Sn2Si3GeP8 in Pm by PET-MAD-S 1.6 (machine-learned potential) -> volume 22.7 Å³/atom
TiNbCrN3 in P-3m1, P-3m1 order with 33% unlike pairs by PET-OMat-S (machine-learned potential) -> volume 9.8 Å³/atom
ordered CaSe0.5Te0.5 in R3m by MACE-MPA-0 (machine-learned potential) -> volume 40.7 Å³/atom
TaSbO5 in P1, P1 order with 33% unlike pairs by PBEsol -> volume 13.8 Å³/atom
Ba2ScTaO6 in Pmm2, -3% biaxial strain in the (010) plane by MACE-MPA-0 (machine-learned potential) -> volume 14.0 Å³/atom
TiMoS4 in P-6m2, +1.5% biaxial strain in the (0001) plane by GFN1-xTB (tight binding) (remark: doubtful: it relaxed to a cell whose proportions differ from the given one's by over 8%) -> volume 18.0 Å³/atom
L10 MnPd in P4/mmm by AM05 (remark: not the ground state) -> volume 14.4 Å³/atom [experiment: volume = 14.84 Å³/atom (diffraction)]
HfWO5 in Pmc2_1 by PET-OMat-S (machine-learned potential) -> volume 17.8 Å³/atom